Calculated properties

* NbN (P63mc): PBEsol volume 12.9 Å³/atom [experiment: NbN (Fm-3m): volume 10.47 Å³/atom (diffraction)]
* full-Heusler ScNi2Sn: PBEsol (remark: without LO-TO splitting) highest zone-center phonon 248 cm-1
* GaAlBAs3 (#156), (11-20) in-plane biaxial strain of +2%: PBEsol lowest optical phonon at the zone centre (negative if imaginary) 61.15 cm⁻¹
* CaI2 (#58): PET-OMAD-S (machine-learned potential) volume 39.7 Å³/atom
* α-Sn (Fd-3m): PET-OMAD-S (machine-learned potential) shear modulus (Hill average) 18.45 GPa, Young's modulus (Hill average) 48.26 GPa, elastic constant C11 57.79 GPa, elastic constant C12 33.84 GPa, elastic constant C44 24.65 GPa, highest zone-centre vibration of the computed cell 183.2 cm⁻¹ [experiment: C11 69 GPa (semiconducting form), C12 29 GPa (diamond), C44 36.2 GPa (semiconducting form); Sn (I41/amd): Young's modulus 55 GPa (298 K); Sn (β, I41/amd): shear modulus 18.4 GPa (293 K)]
* β-SiC, uniaxial strain ∥ [001]: +2%: PBEsol volume 10.4 Å³/atom [experiment: unstrained SiC (F-43m): volume 10.35 Å³/atom (diffraction)]
* c-BP, at 4 gigapascals: PBEsol (remark: without LO-TO splitting) highest zone-center phonon 828 cm-1 [experiment: BP (zinc blende, F-43m) at ambient pressure: highest zone-centre phonon 794 cm⁻¹ (300 K, Raman scattering)]
* ordered ZnS0.5Se0.5 (#115), (001) in-plane biaxial strain of +4.5%: PBEsol transverse speed of sound in a polycrystal 2.527 km/s, elastic Debye temperature 302.8 K
* ordered AlP0.5Sb0.5 (#115): GW (G₀W₀@LDA) calculated band gap 1.03 eV
* TiNiGe half-Heusler: MS2 hole mass (harmonic mean over directions) 0.839 m_e
* B2 WMo (Pm-3m): PET-OMAD-S (machine-learned potential) formation energy -0.01 eV/atom
* BaMg2Sb2 (#164), in the unit cell of BaMg2Bi2: PET-OMAD-S (machine-learned potential) bulk modulus 29 GPa